DFT results

formula, space group, case, functional, remark, result, experimental value
alpha-PbO2-type germanium(IV) oxide, -, sheared by +1.5% between the [010] and [100] axes, TPSSh, -, "calculated direct gap E_g,dir 3.315 eV", "unstrained GeO2 (rutile, P42/mnm): band gap = 4.68 eV"
InAl2P2Sb, Imm2, -, HSE06, -, "calculated direct gap E_g,dir 0.907 eV", -
TiSiC2, P-4m2, "uniaxially strained by +2% along [001], zero transverse strain", GW (G0W0 from PBEsol), -, "calculated direct gap E_g,dir 0.760 eV", -
orthorhombic WSnO4, -, under biaxial strain of +2.25% in the (100) plane, PBEsol, doubtful: two programs disagree under PBEsol, "calculated direct gap E_g,dir 1.296 eV", "unstrained WSnO4 (β, cubic, P213): band gap = 2.6 eV"
Sr4PbSe5, I4/m, -, r2SCAN, -, "calculated direct gap E_g,dir 2.527 eV", -
aluminium orthophosphate (AlPO4), Cmmm, in the AlAsO4 lattice, PBEsol+D3, -, "calculated direct gap E_g,dir 1.558 eV", -
MgCdHg3S5, R3m, -, HSE06, -, "calculated direct gap E_g,dir 1.109 eV", -
Ca4AsP11, P1, -, LDA, -, "calculated direct gap E_g,dir 1.203 eV", -
indium thiobromide (InSBr), Pmn21, -, rVV10, -, "calculated direct gap E_g,dir 1.214 eV", -
LiCdPTe4, I-4, "ε_[110] = -1.6%, uniaxial", HSE06, -, "calculated direct gap E_g,dir 1.865 eV; strain energy E_s 0.441 meV per atom; tension-positive uniaxial stress -0.261 GPa", -
PbCaS2, R-3m, -, LDA, -, "calculated direct gap E_g,dir 1.512 eV", -
Hf3ZrS8, P2/m, -, B3LYP, -, "calculated direct gap E_g,dir 1.676 eV", -
Mg2Zn2SnGeO8, C2/m, -, HSE12, -, "calculated direct gap E_g,dir 4.670 eV", -
In2BNP2, Cm, "ε_[001] = -1.5%, uniaxial", HSE06, -, "calculated direct gap E_g,dir 0.718 eV; strain energy E_s 1.544 meV per atom; tension-positive uniaxial stress -1.919 GPa", -
Ca4PTe2Cl, I4/mmm, -, r2SCAN50, -, "calculated direct gap E_g,dir 4.814 eV", -
InAl2As3, Pmn21, -, PBEsol, -, "calculated direct gap E_g,dir 0.804 eV", -
PTeS2, P1, -, HSE06+D3(BJ), -, "calculated direct gap E_g,dir 1.572 eV", -
PbCdBr2I2, C2/m, -, HSE06+D3, -, "calculated direct gap E_g,dir 3.744 eV", -
AlBAs2, P-4m2, -, WC, -, "calculated direct gap E_g,dir 0.644 eV", -
Ge6SiO8, F-43m, -, MS-B86bl, -, "calculated direct gap E_g,dir 3.023 eV", -
Rb2BiSbO4, C2, "ε_[100] = +3%, uniaxial", HSE06, -, "calculated direct gap E_g,dir 2.990 eV", -
SrCdAsI, R-3m, -, HSE06+D3(BJ), -, "calculated direct gap E_g,dir 1.588 eV; harmonic mean of the directional hole effective masses 0.330 m₀; Voigt–Reuss–Hill shear modulus 17.23 GPa; VRH-averaged elastic modulus E 43.53 GPa; C11 69.18 GPa; C12 22.59 GPa", -
BeHgZnS3, Imm2, "+1.5% biaxial strain in (100), no Poisson relaxation", HSE06, -, "calculated direct gap E_g,dir 2.222 eV", -
calcium molybdenum oxide (CaMoO4), Cmcm, -, GW (G0W0 from PBEsol), -, "calculated direct gap E_g,dir 6.143 eV", "CaMoO4 (I41/a): band gap = 4.76 eV (single crystal, optical absorption edge)"